At the r²SCAN level, monoclinic Y₂Ag₂Se₃S (Cm) (under an applied pressure of 6 GPa) shows an ε(0) of 14.9.
At the r²SCAN level, Ca2LaTaO6 (R-3) (on the lattice of Sr2LaTaO6) shows an ε(0) of 34.3. In the lab, unstrained Ca2LaTaO6 (P21/c) shows a static permittivity of 23 (ceramic, at microwave frequency).
At the r²SCAN level, rhombohedral Rb₃Sc₂AlSb₃H₃ (R3) shows an ε(0) of 9.5.
According to GGA-PBEsol, trigonal CsSnO₆I (P312) has an ε(0) of 7.4.
At the r²SCAN level, RbNbO3 (R3m) shows an ε(0) of 19.7. In the lab, RbNbO3 (Amm2) shows a static permittivity of 76 (powder, 200 K, dielectric measurement).
At the GGA-PBEsol level, CsAg2Cl2I (P21/m) shows an ε(0) of 7.5.
At the r²SCAN level, orthorhombic Mg₅STe₄ (Imm2) shows an ε(0) of 7.3.
According to GGA-PBEsol, trigonal Cs₃AgMoWO₈ (P3m1) has an ε(0) of 10.1.
At the r²SCAN level, Sr2MgP2 (Cmc21) shows an ε(0) of 13.8.
According to GGA-PBEsol, monoclinic Na₂Ag₃Br₅ (C2/m) has an ε(0) of 10.6.
At the r²SCAN level, tetragonal NaHS (I4/m) (+1.2% equibiaxial strain in (001)) shows an ε(0) of 9.2.
At the r²SCAN level, monoclinic Lu₂HfZrN₂O₄ (C2) shows an ε(0) of 42.1.
At the GGA-PBEsol level, tetragonal BeInAlS₄ (I-4) shows an ε(0) of 9.0.
According to GGA-PBEsol, rhombohedral Sc₂In₂YN₅ (R-3m) (remark: doubtful) has an ε(0) of 48.7.
At the r²SCAN level, cubic Ba₂AuP (Fm-3m) (-0.75% equibiaxial strain in (111)) shows an ε(0) of 32.4.
At the GGA-PBEsol level, rhombohedral ZnAlSbTe (R3m) (remark: doubtful) shows an ε(0) of 12.5.
At the r²SCAN level, rhombohedral NaAgF₆ (R-3) shows an ε(0) of 4.1.
According to GGA-PBEsol, monoclinic NaLiLaYTe₄ (P2/m) (remark: doubtful) has an ε(0) of 18.0.
According to GGA-PBEsol, phenacite-type Ge₃N₄ (-3% equibiaxial strain in (10-10)) has an ε(0) of 10.5. Experimentally, Ge3N4 (phase not stated) has a static permittivity of 6.5 (film).
At the GGA-PBEsol level, MgCd3S2Te2 (Amm2) (remark: doubtful) shows an ε(0) of 10.3.
At the r²SCAN level, monoclinic CaNa₂SiSTe₃ (Cm) shows an ε(0) of 15.5.
At the r²SCAN level, orthorhombic Li₃TaSe₂Te₂ (Cmm2) shows an ε(0) of 4.5.
According to GGA-PBEsol, monoclinic Ba₃MoO₆ (C2/m) has an ε(0) of 40.8.
According to GGA-PBEsol, Rb4HCl3 (Cmmm) has an ε(0) of 6.7.
According to r²SCAN, rhombohedral MgGa₂GeO₆ (R3) (lattice parameters set to MgGa₂SnO₆ values) has an ε(0) of 15.9.
According to r²SCAN, monoclinic Sr₂PbSnO₆ (P2₁/c) has an ε(0) of 17.8.
According to GGA-PBEsol, monoclinic La₂S₂Po (C2/m) has an ε(0) of 16.1.
According to r²SCAN, rhombohedral Mg₂AlNbO₆ (R3) has an ε(0) of 18.0.
At the SG4 level, rhombohedral RbLi₂YCl₆ (R-3) (under an applied pressure of 6 GPa) shows an ε(0) of 6.7.
According to r²SCAN+D4, orthorhombic KRbAg₂O₄ (Amm2) has an ε(0) of 6.6.
At the GGA-PBEsol level, tetragonal MgSe (P4₂/mnm) shows an ε(0) of 7.0.
According to GGA-PBEsol, monoclinic YInSi₂O₇ (C2) has an ε(0) of 9.2.